Mo2CoS4 (C2/m)
functional: PBEsol
atomic volume: 14.6 Å³/atom
observed: volume 15.82 Å³/atom (diffraction)

Hf3CaBa2O9 (No. 38)
functional: PBEsol
atomic volume: 14.1 Å³/atom